1. ordered Sc₀.₅In₀.₅N in C2/c, monoclinic, neutral N vacancy (V_N) (next to 4 In and 2 Sc), 32-atom cell: hybrid DFT (HSE06) calculated widest band gap in the vicinity of the Fermi level 0.771 eV, calculated HOMO-LUMO gap 0.000 eV
2. NiBiAsO₅ in P1̄, triclinic, neutral Bi vacancy (V_Bi), 32-atom cell: DFT (r2SCAN) calculated widest band gap in the vicinity of the Fermi level 0.672 eV, calculated HOMO-LUMO gap 0.233 eV
3. ordered Cd₀.₃₇₅Zn₀.₆₂₅S₀.₆₂₅Se₀.₃₇₅ in P1, triclinic: HSE12s calculated widest band gap in the vicinity of the Fermi level 2.364 eV, calculated HOMO-LUMO gap 2.364 eV
4. MoO3-II in P21/m: hybrid DFT (HSE06) calculated widest band gap in the vicinity of the Fermi level 3.282 eV, calculated HOMO-LUMO gap 3.282 eV; vs measured: MoO3 (Pnma): band gap 2.9 eV (direct)
5. TiSnS4 in P2221, neutral Ti vacancy, 24-atom cell: hybrid DFT (HSE06) calculated widest band gap in the vicinity of the Fermi level 1.210 eV, calculated HOMO-LUMO gap 1.210 eV
6. vanadium oxide V₂O₅ in Cc, monoclinic: DFT (r2SCAN) calculated widest band gap in the vicinity of the Fermi level 1.898 eV, calculated HOMO-LUMO gap 1.898 eV; vs measured: V2O5 (Pmmn): band gap 2.2 eV
7. zinc blende BeTe, substitutional S on the Te site (S_Te), 12.5% S: hybrid DFT (HSE06) calculated widest band gap in the vicinity of the Fermi level 2.508 eV, calculated HOMO-LUMO gap 2.508 eV; vs measured: undoped BeTe (zinc blende, F-43m): band gap 2.8 eV (300 K, indirect, optical reflection)
8. InGa6P2As5 in Imm2, neutral As vacancy (site 1 of 5), 28-atom cell: hybrid DFT (HSE06) calculated widest band gap in the vicinity of the Fermi level 0.607 eV, calculated HOMO-LUMO gap 0.000 eV
9. ordered W₀.₂₅Mo₀.₇₅S₀.₂₅Te₁.₇₅ in P1, triclinic, substitutional Sb on the Te site (Sb_Te) (site 7 of 7), 1 in 28: hybrid DFT (HSE06) calculated widest band gap in the vicinity of the Fermi level 0.915 eV, calculated HOMO-LUMO gap 0.000 eV
10. aluminum telluride Al₂Te₃ in Cc, monoclinic, substitutional Ge on the Al site (Ge_Al) (site 2 of 2), 1 in 24: hybrid DFT (HSE06) calculated widest band gap in the vicinity of the Fermi level 1.225 eV, calculated HOMO-LUMO gap 0.000 eV; vs measured: undoped Al2Te3 (phase not stated): band gap 2.5 eV
11. Ba3NiO4 in R-3c, Se substituting for O (next to 6 Ba), 1 in 16: hybrid DFT (HSE06) calculated widest band gap in the vicinity of the Fermi level 3.208 eV, calculated HOMO-LUMO gap 3.208 eV, net μ_spin per cell 8 μ_B, largest single-site spin moment (m_max) 1.559 μ_B
12. ordered Sn₁.₅GeSi₀.₅N₄ in R3m, rhombohedral: HISS calculated widest band gap in the vicinity of the Fermi level 2.617 eV, calculated HOMO-LUMO gap 2.617 eV
13. indium gallium phosphide InGa₆P₇ in R3, rhombohedral, neutral P-on-Ga antisite (P_Ga) (site 1 of 2), 28-atom cell: hybrid DFT (HSE06) calculated widest band gap in the vicinity of the Fermi level 1.061 eV, calculated HOMO-LUMO gap 0.746 eV
14. cesium potassium cadmium fluoride CsK₂CdF₅ in Immm, orthorhombic: hybrid DFT (HSE06) calculated widest band gap in the vicinity of the Fermi level 6.420 eV, calculated HOMO-LUMO gap 6.420 eV
15. ordered ZnS₀.₂₅Se₀.₂₅Te₀.₅ in R3m, rhombohedral, substitutional Hg on the Zn site (Hg_Zn) (next to 3 S and 1 Te), 1 in 16: HISS calculated widest band gap in the vicinity of the Fermi level 1.557 eV, calculated HOMO-LUMO gap 1.557 eV
16. AgNCO in Cmcm, orthorhombic, substitutional Sc on the Ag site (Sc_Ag), 12.5% Sc: GAM calculated widest band gap in the vicinity of the Fermi level 1.287 eV, calculated HOMO-LUMO gap 0.604 eV; vs measured: undoped AgNCO (Cmcm): optical gap 4.0 eV (optical)